Simulation summary

tetragonal LuRuIn5 (P4/mmm), using the LaRuIn5 cell parameters
functional: SCAN
electronic density of states near the Fermi level (within about 0.2 eV): 0.400 states/eV per atom

hexagonal BiSeI (P6_3mc)
functional: rVV10
B_0: 25 GPa

WPd2Ag (P4/mmm)
functional: DFT-r2SCAN
a-axis lattice constant: 2.797 angstrom
c-axis length: 7.945 angstrom
density: 13.48 g cm⁻³
average nearest-neighbor distance: 2.745 angstrom
shortest Ag–neighbor distance in the first coordination shell: 2.797 angstrom
longest center-to-vertex distance in the Ag coordination polyhedron: 2.881 angstrom

Sr2Ca2Mg2Sb3As (Cm)
functional: MACE-MPA-0 (machine-learned potential)
B_0: 35 GPa

rhombohedral Mg2Pd3Si (R-3m)
functional: SevenNet-l3i5 (machine-learned potential)
C44: 34.11 GPa
Hill-averaged Poisson ratio: 0.336
polycrystalline longitudinal elastic wave velocity v_l: 5.125 km s⁻¹
isotropic aggregate V_S: 2.545 km s⁻¹
Debye temperature Θ_D from the average sound velocity: 335.4 K

tetragonal YLuInO2 (I4mm)
functional: DFT-r2SCAN
lowest zone-center optical phonon frequency (negative if imaginary): 56.69 cm-1

Ga2Al3P2Bi3 (R3m)
functional: DFT-PBEsol
mean atomic volume: 26.8 Å^3/atom

tetragonal Ti4MoCu3 (P4mm)
functional: rMS-RPBEl
mean atomic volume: 14.7 Å^3/atom

tetragonal BaAl2AuZn (I4mm)
functional: DFT-PBEsol
remark: without LO-TO splitting
maximum zone-center phonon frequency (no LO-TO splitting): 242 cm-1

TiRhAl2 (P4mm), on the lattice of TiAgAl2
functional: DFT-r2SCAN
electronic density of states near the Fermi level (within about 0.2 eV): 0.635 states/eV per atom
mean Fermi velocity ⟨v_F⟩: 3.027 10⁵ m/s

Pb4MgS5 (R-3m), at 0.5 GPa
functional: HISS
mean atomic volume: 24.3 Å^3/atom

monoclinic Ba3Sr3Se2Te4 (C2)
functional: DFT-PBEsol
harmonic average of the effective mass of holes over crystal directions: 0.377 m0
Voigt–Reuss–Hill shear modulus: 20.94 GPa
Young's modulus (Voigt–Reuss–Hill average): 52.61 GPa
highest phonon frequency at q = 0 for the cell used in the calculation: 141.8 cm-1
excess enthalpy over a mechanical mixture of Immm Sr3SeTe2 and Immm Ba3SeTe2: 12.40 meV/atom
Hill-averaged Poisson ratio: 0.256

trigonal Cd6Se3Te2S (P31m)
functional: rSCAN
remark: doubtful: it includes the strain energy of another functional's geometry
formation energy: -0.68 eV/atom

rhombohedral Ge3Pb3C2 (R3m)
functional: DFT (LDA)
electronic density of states near the Fermi level (within about 0.2 eV): 0.219 states/eV per atom

tetragonal TiPtAg (I4mm), using the TiNiAg cell parameters
functional: DFT-HSE06
remark: without LO-TO splitting
maximum zone-center phonon frequency (no LO-TO splitting): 284 cm-1

tetragonal MgAl2Se4 (I-42m)
functional: DFT-PBEsol
mean atomic volume: 24.7 Å^3/atom

Ir7Cd (Fm-3m)
functional: PET-MAD-S 1.6 (machine-learned potential)
B_0: 269 GPa

monoclinic FeNi2Te4 (C2/m), +1% equibiaxial strain in (001)
functional: r2SCAN+rVV10
electronic density of states near the Fermi level (within about 0.2 eV): 0.709 states/eV per atom
strain energy E_s: 2.070 meV/atom
mean in-plane stress σ_∥ (positive = tensile): 1.695 GPa

orthorhombic HfRhCuSi2 (F222)
functional: PET-MAD-S 1.6 (machine-learned potential)
highest phonon frequency at q = 0 for the cell used in the calculation: 534.2 cm-1

triclinic TaMoS4 (P1)
functional: r2SCAN+D3(BJ)
computed energy gap: 0.00 eV

CsMg4P2As (P4/mmm)
functional: DFT-PBEsol
Debye temperature Θ_D from the average sound velocity: 284.7 K

hexagonal KLiS (P-6m2)
functional: DFT-r2SCAN
computed minimum direct band gap: 3.162 eV

tetragonal ordered GaAs0.8Sb0.2 (I-4m2)
functional: DFT-r2SCAN
electron effective mass: 0.04 m0

TiReS3Se (P3m1)
functional: rVV10
net spin moment: 0.11 μB/atom

trigonal Ta2Mo4C3N3 (P3m1)
functional: MACE-MPA-0 (machine-learned potential)
lowest zone-center optical phonon frequency (negative if imaginary): -62.68 cm-1

rock-salt AlAs (Fm-3m)
functional: DFT (LDA)
mean atomic volume: 17.7 Å^3/atom
experimental value: AlAs (F-43m): volume = 22.67 Å³/atom (diffraction)

tetragonal MgIr2Ga (P4/mmm)
functional: DFT-PBEsol
lowest zone-center optical phonon frequency (negative if imaginary): 83.69 cm-1

tetragonal Zr4NiCu (I422)
functional: WC
electronic density of states near the Fermi level (within about 0.2 eV): 1.091 states/eV per atom

trigonal Sn6STe5 (P-3m1), -4.5% equibiaxial strain in (10-10)
functional: r2SCAN+SOC
remark: doubtful
strain energy E_s: 28.57 meV/atom

K2NaAuO (P4/mmm)
functional: DFT-PBEsol
remark: without LO-TO splitting
maximum zone-center phonon frequency (no LO-TO splitting): 403 cm-1

tetragonal Pb2ScNbO6 (P4/mmm)
functional: DFT-PBEsol
formation energy: -2.32 eV/atom

rhombohedral ordered Mg0.2Zn0.8Se0.4Te0.6 (R3m), -2% strain applied along the [1-100] axis
functional: DFT-PBEsol
computed energy gap: 0.54 eV